First-principles data

Formula	Symmetry	System	Functional	V/N [A^3/atom]	measured
monoclinic Nb2Ti4C3N3	No. 6	+1.6% equibiaxial strain in (001)	SevenNet-l3i5 (machine-learned potential)	10.6	-
low quartz (silicon(IV) oxide)	-	-	PBE+D4	12.6	volume = 12.58 Å³/atom (diffraction)
hexagonal ordered Si0.5Ge0.5	No. 187	under 0.5 GPa pressure	SevenNet-0 (machine-learned potential)	21.8	-
orthorhombic Cr2ThB6	No. 71	-3% [001] uniaxial strain	PBEsol	9.1	unstrained Cr2ThB6 (Immm): volume = 9.67 Å³/atom (diffraction)
rhombohedral ordered Sn0.5Ge0.5	No. 166	-4.5% equibiaxial strain in (11-20)	PBEsol	27.4	-
corundum (aluminum(III) oxide)	-	-2.4% equibiaxial strain in (0001)	rigid-ion Morse (force field)	8.1	unstrained Al2O3 (R-3c): volume = 8.53 Å³/atom (diffraction)
AlB2-type Zn2Sc	-	under 3 GPa pressure	vdW-DF-cx	16.1	-
zinc-blende gallium(III) antimonide	-	-	PBE	30.0	-